PbMg2IBr5 (space group Pm, #6) by HSE06@PBE -> calculated band gap 3.56 eV
PbBr2 (space group R-3m) by rev-vdW-DF2 -> calculated band gap 2.45 eV; vs experiment: PbBr2 (Pnma): band gap 4.23 eV (from exciton spectrum)
(110) TaAs surface (space group I41md, #109), 6.1 Å film by hybrid DFT (HSE06) -> calculated band gap 0.00 eV
alpha-SnS (space group Pnma), sheet, 1 layer by optB88-vdW (remark: doubtful) -> calculated band gap 1.18 eV; vs experiment: SnS (Pnma): optical gap 1.81 eV (film, 2 layers, 0.8 nm, optical absorbance)